Calculated properties

* tetragonal K2LiAg3V2O8 (P-4), +2% (001) biaxial strain: r2SCAN lattice strain perpendicular to the (001) planes -3.398 %
* Hf2PdNiSi4 (Pm): LAK D(E) averaged from about 0.2 eV below to about 0.2 eV above E_F 0.454 states/eV per atom
* cubic molybdenum manganese gallium selenide (Mo4MnGaSe8) (F-43m), -1% (111) biaxial strain: PBEsol lattice constant a 10.40 Å, D_calc 6.739 g/cm^3, avg. NN distance r_NN 2.365 Å, d_min(Mo–first shell) 2.417 Å, longest center-to-vertex distance in the Mo coordination polyhedron 2.423 Å, lattice strain perpendicular to the (111) planes 1.061 %
* tetragonal MnPt9Au2 intermetallic (P4/mmm), -0.75% (100) biaxial strain: r2SCAN (remark: doubtful: the run may have ended in a false, metastable or unconverged electronic or spin state) D(E) averaged from about 0.4 eV below to about 0.4 eV above E_F 0.982 states/eV per atom, spin polarization near the Fermi level -0.63 %, max. atomic spin moment m_s 0.615 μB
* ordered GaTe0.5Se0.5, two-dimensional structure: GW (G₀W₀@HSE06) calculated E_g 2.99 eV
* C10H14O4Pt (P-1): r²SCAN+D3(BJ)-ATM+SOC volume per atom 9.2 Å³/atom [lab value: volume 9.54 Å³/atom (200 K, diffraction)]
* trigonal V3WSi2C6 (P3m1), P3m1 configuration, 33% heteroatomic pairs: MACE-MPA-0 (machine-learned potential) volume per atom 11.3 Å³/atom
* Hf4RuAlC2 (P-6m2): PET-OMat-S (machine-learned potential) elastic stiffness coefficient c44 69.52 GPa, ν_VRH 0.268, longitudinal wave velocity of the polycrystalline aggregate 4.843 km s⁻¹, speed of sound (shear waves, polycrystal) 2.725 km s⁻¹, Debye characteristic temperature from elastic data 358.1 K
* orthorhombic C14H8N2Se3 (Pca21), pressurized to 8 GPa: HSE06+D3 m_e* 1.67 m0
* orthorhombic silver bismuth oxide (Ag3BiO4) (Aem2): HISS+SOC (remark: doubtful: it includes the strain energy of another functional's geometry) energy relative to the I-42m ordering 14.06 meV atom⁻¹
* triclinic C4H6Cl10Sn4 (P-1): PET-MAD-S 1.6+D3(BJ) (machine-learned potential) ΔH_f -0.61 eV per atom
* Cr3Si-type Mo3Al, -1% strain applied along the [111] axis: MACE-MPA-0 (machine-learned potential) volume per atom 15.3 Å³/atom
* TiPtIn (P63/mmc): PBEsol volume per atom 17.0 Å³/atom
* Cu3AuLi6 (C2): r2SCAN D_calc 5.213 g/cm^3, avg. NN distance r_NN 2.587 Å, lattice constant a 4.728 Å, length of lattice vector b 13.30 Å, unit cell dimension c 4.736 Å, lattice parameter β (conventional cell) 113.3 deg
* cubic SrPbGe2O6 (Fm-3m), -1.5% strain applied along the [111] axis: PBEsol volume per atom 11.1 Å³/atom
* LaZn3Al (I4mm), -0.8% uniaxial strain along [110]: HSE06 calculated E_g 0.00 eV
* trigonal MgCu7S5Se3 (P3m1), +0.5% (0001) biaxial strain: SOGGA volume per atom 18.3 Å³/atom
* PtAuAg2 (R-3m), +2.4% uniaxial strain along [0001]: PET-MAD-S 1.6 (machine-learned potential) ΔE vs. the undeformed cell 4.127 meV atom⁻¹, uniaxial stress σ (positive in tension) 3.282 GPa
* orthorhombic hafnium zirconium tantalum oxide (HfZrTaO6) (Cmcm): PBEsol volume per atom 10.5 Å³/atom
* monoclinic ordered Hf0.25Zr0.25Ti0.5NiSi (Cm), uniaxial strain ∥ [100]: +2.4%, transverse dimensions constant: PBEsol D(E) averaged from about 0.4 eV below to about 0.4 eV above E_F 0.718 states/eV per atom, ΔE vs. the undeformed cell 4.324 meV atom⁻¹, uniaxial stress σ (positive in tension) 4.399 GPa
* hexagonal MoNi7 intermetallic (P-6m2), -1% (0001) biaxial strain: HSE12s D(E) averaged from about 0.2 eV below to about 0.2 eV above E_F 0.590 states/eV per atom, ΔE vs. the undeformed cell 2.912 meV atom⁻¹, average in-plane normal stress (+ tensile, − compressive) -4.487 GPa
* monoclinic C8H10 (P21/c), pressurized to 2 GPa: HSE06+D3 lattice constant a 5.245 Å, length of lattice vector b 13.79 Å, unit cell dimension c 8.481 Å, D_calc 1.285 g/cm^3, avg. NN distance r_NN 1.102 Å, d_min(H–first shell) 1.079 Å [lab value: C8H10 (P21/c): a = 5.614, b = 14.97 Å (160 K, X-ray diffraction, on the paper's own axes)]
* K2NaTa3O9 (P-3m1): DD-RSH-CAM calculated smallest direct gap 4.572 eV
* La5Ga2Sn (I4/mcm): PET-OMat-S (machine-learned potential) ΔH_f -0.56 eV per atom